DFT results

- RuPtNi$_{4}$Si$_{6}$ (space group Pmm2): SevenNet-l3i5 (machine-learned potential) (remark: doubtful: it relaxed to a cell whose proportions differ from the given one's by over 8%) volume per atom 12.2 Å³/atom
- perovskite Ti$_{3}$AlC: SevenNet-l3i5 (machine-learned potential) volume per atom 14.6 Å³/atom
- MgAl$_{2}$GeO$_{6}$ (space group P$\bar{3}$m1), ε$_{biax}$ = -0.8% in the (0001) plane: DFT (LDA) volume per atom 10.1 Å³/atom
- Co4In3Sn2Sb (space group P3m1): DFT-PBEsol volume per atom 18.1 Å³/atom
- SmNiSi (space group I4$_{1}$md): HISS volume per atom 18.7 Å³/atom
- SrIn$_{2}$SnO$_{6}$ (space group R$\bar{3}$), ε$_{biax}$ = -0.5% in the (0001) plane: DFT-HSE06 volume per atom 15.5 Å³/atom
- W2MoSe3STe2 (space group P1), P1 order with 46% unlike pairs: HSE06+D3 volume per atom 21.4 Å³/atom
- CoNi3Au3In3 (space group P3m1): SevenNet-l3i5 (machine-learned potential) volume per atom 17.4 Å³/atom
- TiVMn$_{2}$S$_{8}$ (space group P1): rVV10 volume per atom 18.4 Å³/atom
- Zr$_{6}$PtSe$_{2}$ (space group P$\bar{6}$2m): DFT-PBEsol volume per atom 19.6 Å³/atom
- fcc rhodium: MACE-MPA-0 (machine-learned potential) volume per atom 14.1 Å³/atom; vs experiment: volume 13.75 Å³/atom (diffraction)
- D022 VPt$_{3}$ (space group I4/mmm), ε$_{biax}$ = -0.75% in the (100) plane: MACE-MPA-0 (machine-learned potential) volume per atom 14.9 Å³/atom; vs experiment: unstrained VPt3 (I4/mmm): volume 14.36 Å³/atom (diffraction)